Calculated properties

DFT-HSE06 predicts that rhombohedral ordered In$_{0.5}$Ga$_{0.5}$N in R3m, rhombohedral (under 8 GPa pressure) has a calculated band gap of 1.44 eV. In experiments on In0.5Ga0.5N (alloy, wurtzite, P63mc), the band gap is 1.75 eV (film, 295 K, optical absorption). HSE06+D3(BJ) predicts that rhombohedral Hf$_{2}$TiSe$_{6}$ in R-3, rhombohedral has a calculated band gap of 0.42 eV. vdW-DF3-opt2 predicts that rhombohedral Y$_{3}$N$_{2}$ in R-3m, rhombohedral has a calculated band gap of 0.00 eV. DFT-r2SCAN gives BaY in Cmmm a calculated band gap of 0.00 eV. TASK predicts that tetragonal AgCuZnSiSe$_{4}$ in I-4, tetragonal has a calculated band gap of 1.39 eV. DFT-PBEsol predicts that monoclinic MgPbCdZnTe$_{4}$ in P2/m, monoclinic has a calculated band gap of 0.00 eV. TASK gives trigonal NaScSe$_{2}$ in P-3m1, trigonal a calculated band gap of 2.18 eV. DFT-PBEsol gives orthorhombic ordered AlAs$_{0.8}$Sb$_{0.2}$ in Imm2, orthorhombic (in the Ga$_{5}$As$_{4}$Sb lattice) a calculated band gap of 0.80 eV. WC predicts that tetragonal ordered Sc$_{0.875}$Ga$_{0.125}$N in I4/mmm, tetragonal (remark: doubtful: the gap is so narrow that the bands may be crossed or inverted) has a calculated band gap of 0.10 eV. DFT-HSE06 predicts that A15 iron has a calculated band gap of 0.00 eV. In experiments on Fe (Im-3m), the band gap is 0 eV (a metal, no gap). WC predicts that tetragonal Zn$_{2}$Sc$_{2}$Zr in I4/mmm, tetragonal has a calculated band gap of 0.00 eV. DFT-HSE06 gives tetragonal ZnSc$_{4}$Zr in P4/mmm, tetragonal a calculated band gap of 0.00 eV. vdW-DF3-opt2 gives CdZn4SeTe4 in Imm2 a calculated band gap of 0.85 eV. HSE12 gives rhombohedral Ga$_{3}$Al$_{2}$N$_{4}$P in R3m, rhombohedral (+1% (10-10) biaxial strain, out-of-plane dimension fixed) a calculated band gap of 0.00 eV. CAM-B3LYP predicts that tetragonal ordered Cd$_{0.25}$Zn$_{0.75}$Te in P-4m2, tetragonal (+0.8% (001) biaxial strain) has a calculated band gap of 4.33 eV. DFT-HSE06 predicts that tetragonal TaW in P4/nmm, tetragonal has a calculated band gap of 0.00 eV. DFT-HSE06 gives MoAg in P21/m a calculated band gap of 0.00 eV. DFT-PBEsol gives orthorhombic ordered Ti$_{4}$Zn$_{0.5}$Cd$_{0.5}$ in Cmmm, orthorhombic (remark: doubtful: it relaxed to a cell whose proportions differ from the given one's by over 8%) a calculated band gap of 0.00 eV. HSE12s predicts that orthorhombic Na$_{4}$Au$_{2}$PSb in Amm2, orthorhombic has a calculated band gap of 0.73 eV. DFT-HSE06 predicts that rhombohedral Ba$_{4}$N$_{2}$ClI in R-3m, rhombohedral has a calculated band gap of 1.98 eV. evGW0@r2SCAN gives 2H-silicon carbide in P6$_{3}$mc, hexagonal (uniaxial strain ε = +1.2% along [1-100]) a calculated band gap of 3.27 eV. Experimentally, unstrained SiC (2H, P63mc) has a band gap of 3.3 eV. DFT-HSE06 predicts that tetragonal LaRhBN in P4/nmm, tetragonal has a calculated band gap of 0.00 eV. HSE12s gives rock-salt ScSe in Fm-3m (+2% biaxial strain in the (001) plane) a calculated band gap of 0.00 eV. PBEsol+DMFT predicts that Cu3Au-type TiPt$_{3}$ (under 8 GPa pressure) has a calculated band gap of 0.00 eV.